First-principles data

Experimentally, Ni2Si (Pnma) has a work function of 4.79 eV (polycrystal). With r²SCAN+rVV10//rev-vdW-DF2, we obtain for the (101) surface of Ni2Si [Pnma] (outer planes as cut: Si/Ni/Ni/Si at depths of 0.0/0.3/1.1/1.4 Å, axes: 5.0 × 3.7 × 7.0 Å) (remark: not checked against measurements) a workfunction of 4.5 eV. With DFT (PBEsol), we obtain for the (3 -1 1) free surface of cubic ruthenium aluminide [Pm-3m, No. 221] (unreconstructed, vicinal to Al-ended (100), lowest-energy edge termination in PBEsol at midway chemical potentials, whose least coordinated atom is Al with 6 neighbours, stoichiometric) (remark: not checked against measurements) a workfunction of 4.1 eV. Calculations on scandium trialuminide(132) (L12 structure, unreconstructed, vicinal to (111), second lowest-energy edge termination in PBEsol at midway chemical potentials, whose least coordinated atom is Al with 6 neighbours, with 0.33 fewer Sc atoms per period than the crystal and its terraces would have) with LDA on rescaled PBEsol geometries (remark: not checked against measurements) yield a workfunction of 4.5 eV. In the lab, the (310) surface of W (Im-3m) shows a work function of 4.35 eV (bcc, single crystal, (310) face). With LDA on rescaled PBEsol geometries, we obtain for cubic tungsten(310) [Im-3m, No. 229] (unreconstructed (110) vicinal) (remark: not checked against measurements) a workfunction of 4.4 eV. With RPBE, we obtain for Ir-doped Ru(0001) with 0.25 ML Ir substituted in the surface layer (remark: the added element's arrangement is assumed) a workfunction of 5.0 eV. Measurements on NbSi2 (P6222) find a work function of 4.34 eV. Calculations on hexagonal niobium disilicide(11-21) [P6_422, No. 181] (outer planes as cut: NbSi2/Si/NbSi/Si at depths of 0.0/0.3/0.4/1.8 Å) with r²SCAN+rVV10//rev-vdW-DF2 (remark: not checked against measurements) yield a workfunction of 4.4 eV. In the lab, NiSi (Pnma) shows a work function of 4.84 eV. Calculations on orthorhombic nickel monosilicide(101) [Pnma, No. 62] (outer planes as cut: Si/Si/Si/Ni at depths of 0.0/0.7/1.4/1.5 Å, axes: 5.2 × 3.4 × 5.6 Å) with r²SCAN+rVV10//rev-vdW-DF2 (remark: not checked against measurements) yield a workfunction of 5.1 eV. With rev-vdW-DF2, we obtain for monoclinic CuAl(201) [C2/m, No. 12] (outer planes as cut: Cu2/Cu/AlCu/Al at depths of 0.0/0.1/0.7/0.8 Å, axes: 12.1 × 4.1 × 6.9 Å) (remark: not checked against measurements) a workfunction of 4.8 eV. Measurements on IrSi (Pnma) find a work function of 5.08 eV (photoemission in UHV). With optB88-vdW//rev-vdW-DF2, we obtain for orthorhombic iridium monosilicide(201) [Pnma, No. 62] (outer planes as cut: Ir/Si/Si/Ir at depths of 0.0/0.4/0.7/1.1 Å, axes: 5.6 × 3.3 × 6.3 Å) (remark: not checked against measurements) a workfunction of 5.0 eV. Calculations on orthorhombic titanium monosilicide(111) [Pnma, No. 62] (outer planes as cut: Ti/Si/Si/Ti at depths of 0.0/0.6/1.0/1.6 Å, axes: 6.5 × 3.6 × 5.0 Å) with RPBE//rev-vdW-DF2 (remark: not checked against measurements) yield a workfunction of 3.4 eV. In the lab, PtSi (Pnma) shows a work function of 4.97 eV. Calculations on orthorhombic platinum silicide(100) [Pnma, No. 62] (outer planes as cut: Si/Si/Pt/Pt at depths of 0.0/0.8/1.8/1.9 Å, axes: 5.7 × 3.6 × 6.0 Å) with optB88-vdW//rev-vdW-DF2 (remark: not checked against measurements) yield a workfunction of 5.2 eV. Experimentally, Ir (fcc, Fm-3m) has a work function of 5.3 eV (polycrystal). Calculations on the (301) surface of Ir [Fm-3m] (unreconstructed, vicinal to (100)) with LDA on rescaled PBEsol geometries (remark: not checked against measurements) yield a workfunction of 5.5 eV. With r²SCAN+rVV10//rev-vdW-DF2, we obtain for the (110) surface of PdAl [P213] (outer planes as cut: AlPd/Al/Al/AlPd at depths of 0.0/0.7/1.1/1.7 Å) (remark: not checked against measurements) a workfunction of 4.7 eV. Calculations on tetragonal niobium trialuminide(103) [I4/mmm, No. 139] (outer planes as cut: Al/Al/Nb/Al at depths of 0.0/0.6/1.2/1.7 Å, axes: 3.8 × 3.8 × 8.6 Å) with RPBE//rev-vdW-DF2 (remark: not checked against measurements) yield a workfunction of 4.3 eV. Calculations on 2 ML of pseudomorphic Pd on Mo(110) with RPBE (remark: the added element's arrangement is assumed) yield a workfunction of 5.1 eV. With RPBE//rev-vdW-DF2, we obtain for orthorhombic rhodium silicide(100) [Pnma, No. 62] (outer planes as cut: Si/Rh2/Si/Si at depths of 0.0/1.0/2.1/2.8 Å, axes: 5.6 × 3.1 × 6.4 Å) (remark: not checked against measurements) a workfunction of 4.7 eV. Calculations on Ti-doped Cu(100) with 0.25 ML Ti substituted in the surface layer with RPBE (remark: the added element's arrangement is assumed) yield a workfunction of 3.8 eV. Calculations on the (3 3 -2) free surface of tungsten disilicide (C11b structure, unreconstructed, vicinal to (110), third lowest-energy edge termination in PBEsol at midway chemical potentials, whose least coordinated atom is W with 5 neighbours, with 1 fewer Si atom per period than the crystal and its terraces would have) with DFT (PBEsol) (remark: not checked against measurements) yield a workfunction of 4.1 eV. Experimentally, CoSi (P213) has a work function of 4.87 eV (polycrystal). With r²SCAN+rVV10//rev-vdW-DF2, we obtain for cubic cobalt monosilicide(310) [P2_13, No. 198] (outer planes as cut: Co/Si/Si/Co at depths of 0.0/0.1/0.3/0.5 Å) (remark: not checked against measurements) a workfunction of 4.7 eV. With RPBE, we obtain for Ag-doped Rh(111) with 0.25 ML Ag substituted in the surface layer (remark: the added element's arrangement is assumed) a workfunction of 4.8 eV. With RPBE, we obtain for Zn-doped Co(0001) with 0.25 ML Zn substituted in the surface layer (remark: the added element's arrangement is assumed) a workfunction of 4.6 eV. Calculations on cubic platinum dialuminide(111) [Fm-3m, No. 225] (outer planes as cut: Al/Al/Pt/Al at depths of 0.0/1.7/2.6/3.4 Å) with RPBE//rev-vdW-DF2 (remark: not checked against measurements) yield a workfunction of 4.3 eV. Calculations on Si-doped Al(111) with 0.25 ML Si substituted in the surface layer with r²SCAN+rVV10 (remark: the added element's arrangement is assumed) yield a workfunction of 4.2 eV. With optB88-vdW//rev-vdW-DF2, we obtain for orthorhombic Rh2Si(101) [Pnma, No. 62] (outer planes as cut: Rh/Si/Rh/Rh at depths of 0.0/0.2/0.6/1.4 Å, axes: 5.5 × 3.9 × 7.4 Å) (remark: not checked against measurements) a workfunction of 4.7 eV. With r²SCAN+rVV10//rev-vdW-DF2, we obtain for cubic trimolybdenum silicide(211) [Pm-3n, No. 223] (outer planes as cut: Mo2Si2/Mo2/Mo2/Mo2Si2 at depths of 0.0/0.5/1.5/2.0 Å) (remark: not checked against measurements) a workfunction of 4.2 eV. Experimentally, TiN (Fm-3m) has a work function of 3.74 eV (approximate value). With r²SCAN+rVV10 on rescaled PBEsol geometries, we obtain for cubic titanium nitride(335) [Fm-3m, No. 225] (unreconstructed, vicinal to N-terminated (111), most stable step-edge termination (PBEsol, mid-range chemical potentials), lowest-coordinated atom 3-fold N, deficit of 0.33 N atoms per period relative to bulk plus terraces) (remark: not checked against measurements) a workfunction of 5.7 eV. Calculations on nickel disilicide(221) (fluorite structure, unreconstructed, terrace ending in a whole Si-Ni-Si layer, vicinal to (111), second lowest-energy edge termination in PBEsol at midway chemical potentials, whose least coordinated atom is Ni with 4 neighbours, with 1 fewer Si atom per period than the crystal and its terraces would have) with RPBE on rescaled PBEsol geometries (remark: not checked against measurements) yield a workfunction of 4.5 eV. With rev-vdW-DF2, we obtain for orthorhombic hafnium monosilicide(011) [Pnma, No. 62] (outer planes as cut: Hf2/Si2/Si2/Hf2 at depths of 0.0/0.8/1.5/2.3 Å, axes: 6.9 × 3.8 × 5.2 Å) (remark: not checked against measurements) a workfunction of 3.6 eV. Calculations on the (3 3 -1) free surface of cubic nickel monoaluminide [Pm-3m, No. 221] (unreconstructed, vicinal to (110), second most stable step-edge termination (PBEsol, mid-range chemical potentials), lowest-coordinated atom 7-fold Ni, deficit of 0.5 Al atoms per period relative to bulk plus terraces) with r²SCAN+rVV10 on rescaled PBEsol geometries (remark: not checked against measurements) yield a workfunction of 4.8 eV. Calculations on Ti(0001) with DFT (PBEsol) (remark: the program warned about an electronic state) yield a workfunction of 4.5 eV. As measured, Pd2Si (P-62m) has a work function of 5.1 eV. With rev-vdW-DF2, we obtain for the (0001) surface of Pd2Si [P-62m] (outer planes as cut: Pd3Si/Pd3Si2/Pd3Si/Pd3Si2 at depths of 0.0/1.7/3.5/5.2 Å) (remark: not checked against measurements) a workfunction of 4.9 eV. Experiment gives VSi2 (P6222) a work function of 3.2 eV (298 K). Calculations on hexagonal vanadium disilicide(20-21) [P6_222, No. 180] (outer planes as cut: VSi2/Si/VSi/VSi2 at depths of 0.0/0.6/0.7/1.3 Å) with r²SCAN+rVV10//rev-vdW-DF2 (remark: not checked against measurements) yield a workfunction of 4.2 eV.